Calculated properties

compound, space group, measured, functional, result
C4H4ClN3, Cmce, -, r²SCAN+rVV10, mean Bader basin volume (C) 7.9 Å³; mean Bader basin volume (H) 4.5 Å³; mean Bader basin volume (N) 15.0 Å³; mean Bader basin volume (Cl) 29.0 Å³
phosphorus pentoxide, P41212, P2O5 (Pnma): volume 11.69 Å³/atom (diffraction), r2SCAN meta-GGA, volume 10 Å³/atom
potassium thallium indium iodide (KTl3In2I6), C2/m, -, r²SCAN + SOC, valence spin splitting 0.00 meV; valence spin splitting coefficient α 0.00 eV Å; conduction spin splitting 0.00 meV; conduction spin splitting coefficient α 0.00 eV Å
Br2CuFeI2, P1, -, r²SCAN+U+rVV10, volume 32 Å³/atom
As2Ba4Te, I41/amd, -, HSE06 hybrid DFT, computed least direct gap 1.26 eV; computed band gap with spin-orbit coupling 1.25 eV; computed least direct gap with spin-orbit coupling 1.25 eV
Cs5Eu2F13, C2/m, -, r2SCAN meta-GGA, volume 23 Å³/atom
La(SeO3)2, P21/c, -, r2SCAN meta-GGA, volume 16 Å³/atom
rubidium magnesium uranium bromide (RbMgUBr6), P-31c, -, r²SCAN+U, "sizes of spin moments (with spin-orbit coupling, U) 2.68 μB; net spin moment (with spin-orbit coupling) 2.90 μB per formula unit"